{"formula": "AsNi₂SbZn₂", "sg": "No. 99", "xc": "LDA", "average DOS within approximately ±0.4 eV of the Fermi level [states/eV per atom]": 0.401}
{"formula": "BiCu₂Ga", "sg": "No. 187", "xc": "PBEsol", "minimum optical phonon frequency ω_min at the Γ point (imaginary modes negative) [cm-1]": 104.6}
{"formula": "BiO₂Y₂(100) slab", "sg": "No. 139", "case": "film 9.7 angstroms in thickness", "xc": "LDA", "workfunction [eV]": 3.2}
{"formula": "rutile O₂Sn", "case": "Cl dopant on an O site, substituted fraction x = 1/16", "xc": "LDA", "remark": "doubtful: it includes the strain energy of another functional's geometry", "substitution energy [eV]": 3.7}
{"formula": "InGaP2", "sg": "P3m1", "case": "(11-20) surface, 10.0 Å film", "xc": "HSE06", "theoretical smallest direct gap [eV]": 2.291, "experiment": "bulk Ga0.5In0.5P (alloy, F-43m): band gap = 1.98 eV"}
{"formula": "Mg₄O₈SiSn", "sg": "No. 216", "case": "neutral Si-on-Mg antisite defect, supercell size: 28 atoms", "xc": "r2SCAN", "remark": "doubtful: the moment doesn't fit the electron count, so bands are partly filled on this k-mesh", "total spin magnetic moment of the cell [μ_B]": 1.208, "largest atomic spin magnetic moment [μ_B]": 0.303}
{"formula": "InTe", "sg": "No. 160", "case": "two-dimensional structure, 2 layers thick", "xc": "PBE+D3(BJ)", "orientationally averaged effective hole mass (harmonic average) [mₑ]": 1.342}
{"formula": "Hf3Zr4N7", "sg": "P-1", "case": "F substituting for N (next to 6 Zr), 1 in 14", "xc": "r2SCAN+D3(BJ)-ATM", "remark": "doubtful: it includes the strain energy of another functional's geometry", "substitution energy [eV]": 0.6}
{"formula": "AlLuNiRe(110) slab", "sg": "No. 216", "case": "film 8.9 angstroms in thickness", "xc": "vdW-DF", "workfunction [eV]": 2.8}
{"formula": "SrCd2PAs", "sg": "P4mm", "xc": "r2SCAN", "length of lattice vector a [Å]": 4.420, "c-axis length [Å]": 7.163}
{"formula": "Sn2Ge6Se7S", "sg": "Cm", "xc": "LDA", "orientationally averaged effective hole mass (harmonic average) [mₑ]": 0.336}
{"formula": "Cu₂InO₄Sc(010) slab", "sg": "No. 12", "case": "film 4.8 angstroms in thickness", "xc": "HSE06", "theoretical smallest direct gap [eV]": 1.867}
{"formula": "C₃Ta₂V", "sg": "No. 71", "xc": "vdW-DF2", "remark": "doubtful: it includes the strain energy of another functional's geometry", "ΔH_f [eV per atom]": -0.5}
{"formula": "Sb2STe2", "sg": "R3m", "case": "sheet, 3 layers", "xc": "PBE+D3(BJ)", "remark": "doubtful", "electron affinity [eV]": 3.9}
{"formula": "NbSeTe", "sg": "P-6m2", "case": "neutral Se-on-Te antisite, 24-atom cell, from the pure elements", "xc": "MACE-MPA-0 (machine-learned potential)", "remark": "doubtful: it includes the strain energy of another functional's geometry", "ΔE_f [eV]": -0.8}
{"formula": "PtSbY(110) slab", "sg": "No. 216", "case": "film 4.6 angstroms in thickness", "xc": "HSE06", "theoretical smallest direct gap [eV]": 0.526, "experiment": "bulk PtSbY (F-43m): band gap = 0.16 eV (high-temperature resistivity)"}